Simulation summary

With r2SCAN+U, we obtain for Rb2CeInBr6 in P21/c a main component Vzz of the EFG tensor at Rb of -1.53 ×10²¹ V/m², a η of the EFG at Rb of 0.90, a magnitude of the Rb quadrupole coupling constant of 4.95 MHz, a highest ν_NQR(Rb) of 2.79 MHz, a main component Vzz of the EFG tensor at In of -1.18 ×10²¹ V/m² and a η of the EFG at In of 0.83.
With DFT (r2SCAN), we obtain for skutterudite LaCo4Sb12 a per-atom electron population of the occupied La(5d) states of 2.2, an occupied La 5d band centre relative to EF of -3.76 eV, a per-atom electron population of the occupied La(4f) states of 0.3, an occupied La 4f band centre relative to EF of -1.90 eV, a per-atom electron population of the occupied Co(3d) states of 8.0 and an occupied Co 3d band centre relative to EF of -2.17 eV.
With r2SCAN+U, we obtain for rhombohedral In6PuO12 in R-3, rhombohedral a site-projected magnetic moment of Pu of 2.15 μ_B.
Calculations on Bi-IV with r2SCAN+rVV10 yield a free-carrier plasma energy without interband screening of 6.03 eV, an unscreened plasma energy (minimum over polarisation directions) of 5.72 eV, a negative of the ratio of the real to the imaginary part of the permittivity at 633 nm of 0.79, a solar absorptance of an opaque sample of 23 %, a visible light transmission (VLT) through a 10 nm film of 13 % and a mean ε2 over 800–2500 nm (interband only, no Drude term) of 75.
With r2SCAN+rVV10, we obtain for monoclinic C13H14FNO7S in P21, monoclinic an average partial charge on carbon by Bader partitioning of 0.22 e, an average partial charge on hydrogen by Bader partitioning of 0.35 e, an average partial charge on oxygen by Bader partitioning of -1.31 e, an average partial charge on nitrogen by Bader partitioning of -1.20 e, an average partial charge on sulfur by Bader partitioning of 3.36 e and an average partial charge on fluorine by Bader partitioning of -0.69 e.
Calculations on monoclinic Y2HfAu6 in C2/m, monoclinic with DFT (r2SCAN) yield an interband imaginary permittivity ε″ at 3 eV of 11 and an interband imaginary permittivity ε″ at 5 eV of 9.5.
Calculations on monoclinic LuMoO4 in C2/c, monoclinic with r2SCAN+U yield an elastic modulus c44 of 65.7 GPa, an elastic modulus c55 of 98.8 GPa, an elastic modulus c66 of 71.6 GPa, an elastic modulus c15 of -2.1 GPa, an elastic modulus c25 of -8.1 GPa and an elastic modulus c35 of -17.0 GPa.
With DFT (r2SCAN), we obtain for C15 LaRu2 a per-atom electron population of the occupied La(5d) states of 2.3, an occupied La 5d band centre relative to EF of -2.29 eV, a per-atom electron population of the occupied La(4f) states of 0.2, an occupied La 4f band centre relative to EF of -1.42 eV, a per-atom electron population of the occupied Ru(4d) states of 7.2 and an occupied Ru 4d band centre relative to EF of -2.09 eV.
Calculations on orthorhombic Y6Rh2Al in Immm, orthorhombic with DFT (r2SCAN) yield a formation energy from the elements of -0.6 eV per atom.
With DFT (r2SCAN), we obtain for monoclinic Sr3PtIn in C2/m, monoclinic an interband imaginary permittivity ε″ at 3 eV of 5.2 and an interband imaginary permittivity ε″ at 5 eV of 3.6.
Calculations on monoclinic Pd8PtAl2 in C2/m, monoclinic with DFT (r2SCAN) yield a total DOS at the Fermi energy calculated with SOC of 0.57 per eV per atom.
As measured, CdZn3Se4 (alloy, F-43m) has a band gap of 2.46 eV (film, 15 K, photoluminescence). Calculations on CdZn3Se4 in P-43m with GW (G0W0 from r2SCAN) yield a calculated band-gap energy of 2.4 eV.